Computed values

PET-MAD-S 1.6 (machine-learned potential) gives cubic TiRh3 in Pm-3m, #221 (-3% uniaxial strain parallel to [111]) a volume of 14 Å³ per atom. In experiments on unstrained TiRh3 (Pm-3m), the volume is 13.96 Å³/atom (diffraction).
PET-OMat-S (machine-learned potential) predicts that trigonal GaBNP in P3m1, #156 (biaxially strained by -2.4% in the (0001) plane) has a volume of 12 Å³ per atom.
DFT-LDA predicts that tetragonal CaSc2Se4 in I422, #97 (in the CaAl2Se4 lattice) has a calculated band gap of 0.6 eV.
vdW-DF-cx gives SrMgAl4 in P6/mmm a bulk modulus of 46 GPa.
hybrid DFT (HSE06) predicts that Sc2HfPt2 in P-3m1 has a density of states within about 0.2 eV of the Fermi level of 0.292 states/eV per atom.
DFT (PBEsol) predicts that L12 Fe3Ge (-3% uniaxial strain parallel to [111]) (remark: without LO-TO splitting) has a highest zone-center phonon frequency of 305 cm⁻¹.
DFT (PBEsol) gives rhombohedral MnFeO3 in R3, #146 a density of 5.567 g/cm³, a mean distance to the nearest neighbour of 1.921 Å, a lattice constant a of 4.929 Å, a lattice constant c of 13.50 Å and a mean distance from the Mn site to its 6 nearest neighbours of 1.955 Å. When MnFeO3 (bixbyite, Ia-3) is measured, the density is 4.945 g/cm³.
MS-B86bl gives orthorhombic RuPt2NiAl4 in Cmmm, #65 (remark: doubtful: it includes the strain energy of another functional's geometry) a formation energy of -0.9 eV per atom.
mBJ predicts that rhombohedral ordered Sc0.5In0.5N in R-3m, #166 (P = 4 GPa) has a calculated smallest direct gap of 3.787 eV.
PET-OMat-S+D3(BJ) (machine-learned potential) predicts that trigonal Sn3PtS6Se2 in P3m1, #156 (-1.2% uniaxial strain parallel to [11-20]) (remark: without LO-TO splitting) has a highest zone-center phonon frequency of 352 cm⁻¹.
DFT (r2SCAN) gives IrAsTe in Pmn21 a lattice constant a of 3.941 Å, a lattice constant b of 5.067 Å, a lattice constant c of 6.211 Å, a density of 10.57 g/cm³ and a mean distance to the nearest neighbour of 2.532 Å. Experiment gives IrAsTe (pyrite-type derivative) a density of 11.19 g/cm³ (298 K, X-ray density).
WC gives orthorhombic AgInGa2 in Pmm2, #25 (in the AgInSn2 lattice) (remark: doubtful) a density of states within about 0.2 eV of the Fermi level of 0.523 states/eV per atom and a mean Fermi velocity of 7.140 10⁵ m/s.
DFT (r2SCAN) gives Li4IClBr2 in I-4 a volume of 26 Å³ per atom.
DFT (PBEsol) predicts that tetragonal MoAgPt in I4mm, #107 has a bulk modulus of 210 GPa.
HSE06+D3 gives γ′-GaSe in R-3m (at 3 GPa) a lattice constant a of 3.709 Å, a lattice constant c of 23.11 Å, a density of 5.382 g/cm³, a mean distance to the nearest neighbour of 2.423 Å, a shortest distance from Ga to its first shell of neighbours of 2.413 Å and a longest distance from Ga to its first shell of neighbours of 2.434 Å. In experiments on GaSe (phase not stated) at ambient pressure, the density is 5.03 g/cm³ (298 K).
DFT (r2SCAN) gives wurtzite cadmium selenide in P63mc, #186 (biaxially strained by +1.6% in the (11-20) plane) a calculated smallest direct gap of 0.951 eV. Experimentally, unstrained CdSe (P63mc) has a band gap of 1.73 eV (bulk).
LDA (VWN) predicts that tetragonal BaPtGe3 in I4mm, #107 has a density of states within about 0.2 eV of the Fermi level of 0.358 states/eV per atom.
DFT (r2SCAN) predicts that orthorhombic BeZn3S2Se2 in Cmm2, #35 (biaxially strained by +0.5% in the (001) plane) has a longest distance from Be to its first shell of neighbours of 2.264 Å and a strain normal to the (001) plane of -0.547 %.
r2SCAN+D3(BJ) gives monoclinic ordered Cs0.5KRb0.5AuP in Pm, #6 a volume of 30 Å³ per atom.
LAK gives tetragonal NbZn2Ga in P4/mmm, #123 (-1.5% uniaxial strain parallel to [100]) a density of states within about 0.2 eV of the Fermi level of 0.190 states/eV per atom and a mean Fermi velocity of 8.175 10⁵ m/s.
rVV10 gives monoclinic ZrS2Br2 in C2/m, #12 a volume of 27 Å³ per atom.
MACE-MPA-0 (machine-learned potential) gives tetragonal ordered AuIn0.5Al1.5 in P-4m2, #115 an elastic constant C44 of 33.23 GPa, a Poisson's ratio (Hill average) of 0.342, a longitudinal speed of sound in a polycrystal of 3.918 km/s, a transverse speed of sound in a polycrystal of 1.922 km/s and an elastic Debye temperature of 236.5 K.
DFT (r2SCAN) gives tetragonal Pb2OSe in I-42d, #122 a volume of 29 Å³ per atom.
PET-MAD-S 1.6 (machine-learned potential) predicts that Mg3Hf3Cu3ZnIn2 in Imm2 has a volume of 18 Å³ per atom.
hybrid DFT (HSE06) gives tetragonal ordered Zr2Ge0.5Si0.5 in I422, #97 (biaxially strained by -4.5% in the (100) plane) a calculated band gap of 0.0 eV.
MS-PBEl gives AlB3As4 in R3m (at 10 GPa) a calculated band gap of 0.0 eV.
DD-PBE0 gives tetragonal ordered Sr0.5Ca0.5Te in P4/mmm, #123 a calculated smallest direct gap of 2.532 eV.
M08-HX gives GaAl2SbP2 in Cm a calculated band gap of 3.3 eV.
DFT (r2SCAN) predicts that cubic LiCaCoH6 in F-43m, #216 has a mean electron effective mass of 0.70 electron masses.
PET-OMat-S (machine-learned potential) predicts that Hg4SSe2Te in R3m (on the lattice of Cd4SSe2Te) (remark: without LO-TO splitting) has a highest zone-center phonon frequency of 242 cm⁻¹.
r2SCAN+D4 predicts that orthorhombic Ra3SrO4 in Cmmm, #65 (remark: without LO-TO splitting) has a highest zone-center phonon frequency of 411 cm⁻¹.
HSE12s gives monoclinic ordered Pd2In0.5Ga0.5Al2 in C2/m, #12 a calculated band gap of 0.0 eV.